We ran rSCAN on Cu₃Ge (Pm-3m, cubic) and found that its density of states within about 0.2 eV of the Fermi level is 0.301 states/eV per atom and its mean Fermi velocity is 10.26 10⁵ m/s. When SnF4 (I-43m) is calculated with HSE06+D3 (remark: doubtful: two programs disagree under rVV10), the theoretical band gap is 5.07 eV. When ZnIn2HfO6 (R3) is calculated with PBEsol, the elastic Debye temperature is 383.7 K. When YNi₂Ga₂C (P4/mmm, tetragonal) is calculated with HSE06, the density of states within about 0.2 eV of the Fermi level is 0.305 states/eV per atom, the shear modulus (Hill average) is 79.68 GPa, the Young's modulus (Hill average) is 202.5 GPa, the elastic constant C11 is 256.1 GPa, the elastic constant C12 is 102.5 GPa and the elastic constant C13 is 93.93 GPa. When MgPd2Ga (P63/mmc) is calculated with PBEsol, the lowest optical phonon at the zone centre (negative if imaginary) is 61.55 cm⁻¹, the resistivity from phonons at 300 K (in the basal plane) is 7.486 μΩ cm, the resistivity from phonons at 300 K (along c) is 16.34 μΩ cm, the electron-phonon coupling constant λ is 0.318 and the electrons' mean free path at 300 K is 12.25 nm. When TaCuPtPd (I-4m2, tetragonal) is calculated with HISS, the density of states within about 0.2 eV of the Fermi level is 0.726 states/eV per atom and the mean Fermi velocity is 2.790 10⁵ m/s. When Hf₃Ga₅ (Pmmm, orthorhombic) is calculated with PBEsol, the elastic Debye temperature is 319.7 K. When GaIn₆Sb₂As₅ (R3m, rhombohedral) is calculated with PET-OMat-S (machine-learned potential), the formation energy is -0.17 eV/atom. We ran r2SCAN on SrCaZrPbO₆ (R3, rhombohedral) (under uniaxial strain of +1.6% in the [1-100] direction, other dimensions fixed) and found that its mean distance to the nearest neighbour is 2.173 Å, its shortest distance from Ca to its first shell of neighbours is 2.398 Å and its longest distance from Ca to its first shell of neighbours is 2.480 Å. We ran LDA on InAl₃N₃P (P3m1, trigonal) and found that its density of states within about 0.2 eV of the Fermi level is 0.079 states/eV per atom. When Ba₂AuO₃ (Immm, orthorhombic) is calculated with vdW-DF-cx, the volume is 18.0 Å³/atom. When Ti2NiPt (P4mm) is calculated with PET-OMat-S (machine-learned potential), the elastic constant C44 is 63.98 GPa and the Poisson's ratio (Hill average) is 0.332. When Rb₂CaCl₂I₂ (I4/mmm, tetragonal) is calculated with r2SCAN, the volume is 38.4 Å³/atom. We ran HSE06 on Mo₃Rh (Immm, orthorhombic) (remark: without LO-TO splitting) and found that its highest zone-center phonon frequency is 234 cm-1. We ran HSE06 on Mg2CdZnSe4 (Cm) (+1.6% biaxial strain in the (001) plane, other dimensions held) and found that its theoretical smallest direct gap is 2.503 eV. When AlIn₃P₃As (Pm, monoclinic) is calculated with PET-OMAD-S (machine-learned potential), the formation energy is -0.27 eV/atom. We ran PET-OMat-S (machine-learned potential) on Y2NiZn (Fm-3m) and found that its shear modulus (Hill average) is 26.52 GPa, its Young's modulus (Hill average) is 70.92 GPa, its elastic constant C11 is 111.1 GPa, its elastic constant C12 is 53.48 GPa, its elastic constant C44 is 25.10 GPa and its Poisson's ratio (Hill average) is 0.337. When Al5C3N (P63mc) (-1% uniaxial strain along [11-20]) is calculated with PBEsol, the lowest optical phonon at the zone centre (negative if imaginary) is 80.21 cm⁻¹, the mean electronic relative permittivity is 7.247 and the long-wavelength refractive index (mean over directions) is 2.692. We ran WC on NbZr₂SiC₄ (P3m1, trigonal) and found that its density of states within about 0.2 eV of the Fermi level is 0.398 states/eV per atom. When KGeO₆I (P312, trigonal) (+1.2% uniaxial strain parallel to [1-100]) is calculated with MACE-MPA-0 (machine-learned potential), the energy relative to the unstrained cell is 0.921 meV/atom and the uniaxial stress, positive in tension is 1.559 GPa. When LaScPt₂Zn (I-4m2, tetragonal) ((001) biaxial strain, ε = +1.5%) is calculated with r2SCAN, the volume is 21.1 Å³/atom. We ran PET-MAD-S 1.6 (machine-learned potential) on InGa₄P₂Sb₃ (R3m, rhombohedral) and found that its elastic constant C44 is 29.51 GPa, its Poisson's ratio (Hill average) is 0.257, its Vickers hardness (empirical estimate) is 4.928 GPa, its longitudinal speed of sound in a polycrystal is 4.403 km/s, its transverse speed of sound in a polycrystal is 2.517 km/s and its elastic Debye temperature is 279.4 K. We ran r²SCAN+rVV10 on MoReS₃Se (P3m1, trigonal) and found that its volume is 18.3 Å³/atom. We ran HSE06 on AlAs ((111) biaxial strain, ε = +1%) and found that its theoretical band gap is 2.06 eV. Experiment gives unstrained AlAs (F-43m) a band gap of 2.23 eV. When TiPt4 (I4/m) is calculated with SevenNet-l3i5 (machine-learned potential), the volume is 15.4 Å³/atom. When CsRb₂Au₃Sb₂ (R-3m, rhombohedral) is calculated with LDA (remark: doubtful), the hole mass (harmonic mean over directions) is 0.311 m_e. When LaInAlGe2 (P3m1) is calculated with PBEsol, the lowest optical phonon at the zone centre (negative if imaginary) is 79.38 cm⁻¹. We ran v2-sregTM on Tl4BiSb3 (I4/mmm) (on the lattice of In4BiSb3) and found that its density of states within about 0.2 eV of the Fermi level is 0.488 states/eV per atom. We ran MS-B86bl on α-Sn (Fd-3m, cubic) (under 1 GPa pressure) and found that its volume is 34.9 Å³/atom. When Sn (Fd-3m) at ambient pressure is measured, the volume is 34.19 Å³/atom (diffraction). We ran HSE06 on TiPdGe (P-62m, hexagonal) and found that its lowest optical phonon at the zone centre (negative if imaginary) is 82.67 cm⁻¹. When ReAgF₆ (R-3, rhombohedral) is calculated with r2SCAN, the theoretical band gap is 0.23 eV. When LaTi₂Si₂N (I4/mmm, tetragonal) (lattice parameters set to LaRu₂Si₂N values) is calculated with HISS, the density of states within about 0.2 eV of the Fermi level is 0.465 states/eV per atom.